First-principles data

DFT-HSE06 predicts that trigonal LaPtSbO6 (space group P312, No. 149) has a volume of 14 Å3/atom.

As measured, CuGaSe2 (I-42d) at ambient pressure has a volume of 21.76 Å³/atom (293 K, diffraction). PET-OMAD-S (machine-learned potential) gives chalcopyrite CuGaSe2 (space group I-42d) (at 1 GPa) a volume of 21 Å3/atom.

PET-OMat-S+D3(BJ) (machine-learned potential) predicts that hexagonal BiCuO2 (space group P63/mmc, No. 194) has a volume of 17 Å3/atom.

DFT-r2SCAN predicts that tetragonal CaFeMnGe2 (space group I-4m2, No. 119) has a volume of 18 Å3/atom.

r2SCAN+D3(BJ)-ATM predicts that PtPdSe4 (space group C2/m) has a volume of 20 Å3/atom.

DFT-r2SCAN predicts that tetragonal LaFeIrSi2 (space group I-4m2, No. 119) has a volume of 17 Å3/atom.

WC predicts that NaGeO6I (space group P312) has a volume of 13 Å3/atom.

DFT-r2SCAN predicts that monoclinic Ag2SiS3 (space group Cc, No. 9) (-1% uniaxial strain along [010]) has a volume of 21 Å3/atom.